Computed values

DFT-r2SCAN run on GaCaSrGe (space group Amm2, #38) finished: cell volume per atom = 27.7 A^3/atom
DFT-r2SCAN run on Co5B16 (space group Pmma, #51) finished: cell volume per atom = 7.2 A^3/atom
r2SCAN+U run on NiLuRbO3 (space group Cmcm, #63) finished: cell volume per atom = 16.4 A^3/atom
DFT-r2SCAN run on BiSn4Au3Ba2 (space group P-4m2, #115) finished: cell volume per atom = 28.1 A^3/atom
DFT-r2SCAN run on Pt3La (space group R-3m, #166) finished: cell volume per atom = 19.3 A^3/atom [lab value: Pt3La (Pm-3m): volume 16.91 Å³/atom (diffraction)]
DFT-r2SCAN run on HfSc2CaO6 (space group R3, #146) finished: cell volume per atom = 12.4 A^3/atom
r2SCAN+rVV10 run on C12H12CuN2O2S (space group P-1, #2) finished: cell volume per atom = 10.2 A^3/atom
DFT-r2SCAN run on BaZn2P2 (space group P-3m1) finished: cell volume per atom = 22.1 A^3/atom [lab value: BaZn2P2 (I4/mmm): volume 21.37 Å³/atom (diffraction)]
DFT-r2SCAN run on LaRhZn2 (space group Cmcm) finished: cell volume per atom = 19.6 A^3/atom
r2SCAN+rVV10 run on Ba2CN2ICl (space group Cm, #8) finished: cell volume per atom = 28.5 A^3/atom
r2SCAN+U run on CaCuTeO5 (space group C2/c) finished: cell volume per atom = 12.5 A^3/atom
DFT-r2SCAN run on Au4Pd2La (space group I4/mmm, #139) finished: cell volume per atom = 19.2 A^3/atom